Computed values

DFT-LDA run on SnBiSbSe4 (No. 160) finished: energy of formation = -0.31 eV per atom
DFT (PBEsol) run on FeSi-type RuSi (P213), at 4.5 GPa finished: theoretical band gap = 0.26 eV [expt.: RuSi (P213) at ambient pressure: band gap 0.31 eV (activated resistivity)]
DFT (PBEsol) run on BaSr2Sn3O9 (No. 123), +3% biaxial strain in the (001) plane finished: mean in-plane stress, positive in tension = 8.590 GPa
DFT (PBE) run on ordered Sn0.25Ge0.75Se, two-dimensional (2D) nanosheet, +0.8% biaxial strain in its plane finished: hole mass (harmonic mean over directions) = 0.251 m_e, energy relative to the unstrained cell = 0.741 meV/atom, mean in-plane stress, positive in tension = 0.381 N/m
PBE0@PBE run on MoTe2, two-dimensional (2D) nanosheet finished: theoretical band gap = 2.35 eV
DFT (PBEsol) run on MoSe2, two-dimensional (2D) nanosheet, +2% uniaxial strain in its plane, at right angles to a shortest lattice vector finished: lowest optical phonon at the zone centre (negative if imaginary) = 165.9 cm⁻¹
rigid-ion Morse (force field) run on SrZnO2 (No. 62) finished: volume = 13.9 Å³ per atom [expt.: volume 13.90 Å³/atom (diffraction)]
DFT (PBE) run on FeCoB (No. 57) finished: theoretical band gap = 0.00 eV
DFT (PBEsol) run on TiSO5 (No. 62), -0.8% biaxial strain in the (001) plane (remark: doubtful) finished: hole mass (harmonic mean over directions) = 1.475 m_e
DFT (PBE) run on ordered Ga0.75Al0.25P0.75As0.25 (No. 38), +1.2% uniaxial strain along [100] finished: lattice constant a = 3.982 Å, lattice constant b = 7.868 Å, lattice constant c = 11.06 Å, density = 3.869 g/cm³, mean distance to the nearest neighbour = 2.395 Å, shortest distance from P to its first shell of neighbours = 2.375 Å
DFT (PBE) run on AlB2-type MgB2 (P6/mmm), at 9 GPa finished: lattice constant a = 3.030 Å, lattice constant c = 3.423 Å, density = 2.801 g/cm³, mean distance to the nearest neighbour = 1.982 Å, shortest distance from Mg to its first shell of neighbours = 2.448 Å, longest distance from Mg to its first shell of neighbours = 2.448 Å [expt.: MgB2 (hexagonal, P6/mmm) at ambient pressure: a = 3.086, c = 3.521 Å (powder, 300 K, diffraction), density 2.57 g/cm³ (298 K)]
PBE+D3(BJ) run on HgAl2SiO6 (No. 164) finished: energy of formation = -2.03 eV per atom